Experiment gives GeSb2Te4 (phase not stated) a formation enthalpy of -92 kJ/mol. At the GGA-PBE level, GeSb₂Te₄ (GST124) (I4̄m2) shows a formation energy of -0.01 eV/atom.
At the GGA-PBE level, AuCu5Sn6 (C2/m) shows a formation energy of -0.05 eV/atom.
According to MACE-MPA-0 (machine-learned potential), LaNbO₄ (lanthanum niobate) (P4̄m2) has a formation energy of -2.93 eV/atom.
According to PET-OMAD-S (machine-learned potential), Tl2SiSe3 (P-1) has a formation energy of -0.43 eV/atom.
At the optB86b-vdW level, Ni₂GeSi₂ (I4/mmm) (remark: doubtful: it includes the strain energy of another functional's geometry) shows a formation energy of -0.12 eV/atom.
At the PET-MAD-S 1.6 (machine-learned potential) level, a 2D form of SnPtSe₄ shows a formation energy of -0.41 eV/atom.
At the r²SCAN level, Ge₃C (P2₁/m) shows a formation energy of 0.85 eV/atom.
According to SevenNet-0 (machine-learned potential), PbCaZr2O6 (P4/mmm) has a formation energy of -2.76 eV/atom.
At the GGA-PBEsol level, Y3Sc2GaN6 (P3m1) shows a formation energy of -1.60 eV/atom.
At the GGA-PBEsol level, ordered TaGe₀.₅Si₁.₅ (Amm2) shows a formation energy of -0.43 eV/atom.
According to GGA-PBE, GaAlO₃ (R3̄) (remark: doubtful: it includes the strain energy of another functional's geometry) has a formation energy of -2.36 eV/atom.
According to SCAN, Ba₃Hf₃Al₂ (P4̄m2) (remark: doubtful: it includes the strain energy of another functional's geometry) has a formation energy of 0.49 eV/atom.
According to MACE-MPA-0 (machine-learned potential), Cd₆SSe₄Te (P3m1) has a formation energy of -0.60 eV/atom.
At the r²SCAN level, AgSbO3 (Fd-3m) shows a formation energy of -1.15 eV/atom.
According to SCAN, Ru4Ge3Si (R3) has a formation energy of -0.45 eV/atom.
At the rev-vdW-DF2 level, Sn₂Zr₂SSe₇ (P3m1) shows a formation energy of -0.89 eV/atom.
At the GGA-PBEsol level, SrZr₃O₆ (P4/mmm) shows a formation energy of -2.75 eV/atom.
Measurements on BN (P63mc) find a formation enthalpy of -263.2 kJ/mol (powder, 298.15 K, fluorine bomb calorimetry). According to DFT-LDA, w-boron nitride (P6₃mc) has a formation energy of -1.59 eV/atom.
At the vdW-DF-C09 level, Mg₂SnGeO₆ (R3) (remark: doubtful: it includes the strain energy of another functional's geometry) shows a formation energy of -2.37 eV/atom.
At the rev-vdW-DF2 level, NaC12 (P6/mmm) shows a formation energy of -0.03 eV/atom.
At the TPSS level, cubic BaSnO3 (Pm-3m) (started as Amm2) (remark: doubtful: it includes the strain energy of another functional's geometry) shows a formation energy of -2.27 eV/atom.
According to GGA-PBEsol, Pd₃CoB₄ (Pm) has a formation energy of -0.13 eV/atom.
According to MS2, W₂V₂Ge₃Si₅ (Pm) (remark: doubtful: it includes the strain energy of another functional's geometry) has a formation energy of -0.19 eV/atom.
At the DFT-LDA level, ordered W₀.₅Mo₀.₅N (P6₃/mmc) shows a formation energy of -0.71 eV/atom.
According to GGA-PBEsol, Mn₂Co₄TlGa (R3̄m) (remark: doubtful: it includes the strain energy of another functional's geometry) has a formation energy of 0.07 eV/atom.
At the PBE+U level, Sr₄Mn₂TlO₉ (Fmm2) shows a formation energy of -2.48 eV/atom.
According to PET-OMAD-S (machine-learned potential), Ta3C2 (R3m) has a formation energy of -0.60 eV/atom.
According to GGA-PBE, InAl₂As₃ (P3m1) has a formation energy of -0.40 eV/atom.
At the DFT-LDA level, Ba2HfMnO6 (P4/mmm) (remark: not the ground state; doubtful: it includes the strain energy of another functional's geometry) shows a formation energy of -3.08 eV/atom.
According to MACE-MPA-0 (machine-learned potential), SnGe₄Si (P2₁) has a formation energy of 0.03 eV/atom.
In the lab, SiC (P63mc) shows a formation enthalpy of -65.2 kJ/mol (6H, 298 K). According to WC, 6H-silicon carbide (remark: doubtful: it includes the strain energy of another functional's geometry) has a formation energy of -0.26 eV/atom.
At the GGA-PBE level, ordered CdS₀.₁Se₀.₉ (Cm) (remark: doubtful: it includes the strain energy of another functional's geometry) shows a formation energy of -0.60 eV/atom.